- tetragonal MnNi6As (space group P4/mmm), (101) surface: r2SCAN+rVV10 surface energy 2.37 J/m2
- AgZn2GaO4 (space group I-42m): r²SCAN bulk modulus 136 GPa
- orthorhombic Ti3SiN (space group Cmcm), (130) surface: r²SCAN work function 4.05 eV
- tetragonal MnCo2Ga3 (space group P4/mmm): r²SCAN shear modulus 64 GPa, Young's modulus 165 GPa
- Ga2TeSe (space group P-6m2): r2SCAN+rVV10 calculated least direct gap 0.62 eV; vs measured: GaTe0.5Se0.5 (alloy, monoclinic, C2/m): band gap = 1.8 eV (nanostructure, photoluminescence)
- tetragonal In2SbSe (space group P4/mmm): r²SCAN bulk modulus 58 GPa
- cubic TiV2O4 (space group Fd-3m), (100) surface: r2SCAN+U surface energy 1.78 J/m2
- tetragonal Tc8Rh (space group I4/mmm): r2SCAN+DMFT at 600 K with a fixed double counting (remark: with mostly assumed scattering) paramagnet's electronic thermal conductivity at 600 K by DMFT 132.0 W/(m K)
- Sc3Ni4Si4 (space group Immm): r2SCAN+rVV10 net moment 0.00 μB/atom
- TbSb (space group Fm-3m): r²SCAN volume 30.0 Å³/atom; vs measured: volume = 29.36 Å³/atom (diffraction)
- tetragonal BeSnSb2 (space group I-42d): r2SCAN+rVV10 density 5.54 g/cm³, energy above competing phases -18 meV/atom, cohesive energy 3.26 eV/atom
- Cd2Mn3O8 (space group C2/m), temperature: 300: r2SCAN+U (remark: without scattering by spins) lattice thermal conductivity in its best direction at 300 K by the Boltzmann equation in r2SCAN+U 12.34 W/(m K), mean lattice thermal conductivity with one isotope of each element at 300 K by the Boltzmann equation in r2SCAN+U 10.35 W/(m K), lattice thermal conductivity along a at 300 K by the Boltzmann equation in r2SCAN+U 9.03 W/(m K), lattice thermal conductivity along b at 300 K by the Boltzmann equation in r2SCAN+U 9.94 W/(m K), lattice thermal conductivity along c at 300 K by the Boltzmann equation in r2SCAN+U 12.32 W/(m K)
- tetragonal AgAl5Te8 (space group P-42m): perturbation theory (r2SCAN) electronic permittivity, as AMSET was given it 7.3
- orthorhombic CaPtIn2 (space group Cmcm): r²SCAN density 8.51 g/cm³, energy above competing phases -52 meV/atom, cohesive energy 3.96 eV/atom, states at Fermi level 0.40 per eV per atom
- rhombohedral Ca2Pd3Al (space group R-3m): r²SCAN calculated band gap 0.00 eV
- Ni4(PO4)3 (space group P21/c): r2SCAN+U energy of formation -1.92 eV/atom